Compound, Space group, System, experiment, Functional, Remark, Ionization potential (IP) [eV]
β-SnF2(001), P2_12_12_1, 16.5 Å thick film, -, HSE06@PBE, "doubtful: the cells may differ in a second way, such as a distortion that only some of them made, so their differences needn't come from the stated change", 6.32
3R-MoTe2, R3m, "sheet, 4 layers", "MoTe2 (P63/mmc): ionisation energy = 4.9 eV ((0001) face, photoemission)", rev-vdW-DF2, doubtful, 5.04
Sc3Ga2N5, I4/mmm, "(110) surface, 6.6 Å film", -, GGA-PBEsol, -, 3.98
ZrHfO4(100), Pmmn, 5.4 Å thick film, -, GGA-PBEsol, -, 4.70
ZnMgCl4, C2/m, "two-dimensional crystal, 2-layer slab", -, DFT-LDA, -, 8.12
SnGeSeTe, Pm, "two-dimensional crystal, 2-layer slab", -, r2SCAN+rVV10, doubtful, 4.16
PtSnTeSSe2, -, two-dimensional crystal, -, HSE06@PBE, doubtful, 5.82
AlIn2As3(100), I-4m2, 6.3 Å thick film, -, r²SCAN, -, 5.22
Mg2AsI(11-20), R3m, 4.5 Å thick film, -, GGA-PBE, -, 5.24
gamma-TaNO(100), -, 12.4 Å thick film, -, DFT-LDA, -, 7.03
In5P4As, Imm2, "(100) surface, 6.4 Å film", -, GGA-PBE, -, 5.15
Bi2Sb2Se3STe2, Pm, "sheet, 1 layer", -, HSE06+D3(BJ), doubtful, 6.01
GeSb2S4, -, sheet, -, PBE0@PBE, doubtful, 6.61
Ge2SiC(11-20), P3m1, 7.0 Å thick film, -, DFT-LDA, -, 4.53
B1 PbS(001), -, 8.9 Å thick film, PbS (Fm-3m): ionisation energy = 5 eV (photoemission threshold), GGA-PBE, -, 4.35
WSSe, R3m, "two-dimensional crystal, 2-layer slab", -, PBE+D3(BJ), doubtful, 4.35
AlGaCu2O4(11-20), P-3m1, 7.4 Å thick film, -, revPBE+D3(BJ), -, 4.58
TiO2(B), C2/m, "(001) surface, 6.3 Å film", "TiO2 (P42/mnm): ionisation energy = 7.36 eV (single crystal, (001) face, photoelectron spectroscopy)", DFT-LDA, -, 7.03
wurtzite InSb(11-20), P6_3mc, 11.7 Å thick film, InSb (F-43m): ionisation energy = 4.77 eV, GGA-PBE, -, 4.68
Al3PAs2(11-20), P3m1, 7.9 Å thick film, -, HSEsol, -, 6.00
Al3Ga2ScN6(010), C2/m, 13.4 Å thick film, -, PBE0, -, 5.89
AlCaLiF6(11-20), P312, 5.0 Å thick film, -, PBE+D3, -, 8.45
InGa2P2As, Imm2, "(010) surface, 4.0 Å film", -, GGA-PBEsol, -, 4.95
CaH2O2, P-3m1, "two-dimensional crystal, 3-layer slab", -, PBE+D3(BJ), -, 4.81
N-phase NbNaO3(11-20), -, 5.4 Å thick film, -, DFT-LDA, -, 5.93
InTe, R3m, "two-dimensional crystal, 1 ML", -, GGA-PBE, -, 5.46
Zn4SSeTe2(010), Cm, 10.4 Å thick film, -, GGA-PBE, -, 5.47
quartz (SiO2), P3_221, "(0001) face, 11.0 Å thick film", SiO2 (amorphous): ionisation energy = 9.4 eV, PBE+D3, -, 8.38
Y2ScAlO6, R-3, "(11-20) surface, 5.5 Å film", -, GGA-PBEsol, -, 6.10
2H-WS2, P6_3/mmc, "two-dimensional crystal, 3-layer slab", "WS2 (R3m): ionisation energy = 5.74 eV (film, 1 layer)", DFT-LDA, -, 5.36
Si2GeN4(010), P2_1/m, 4.4 Å thick film, -, GGA-PBEsol, -, 5.95
vacancy-ordered double perovskite SnCs2Cl6(111), -, 6.2 Å thick film, -, HSE06@PBE, -, 7.81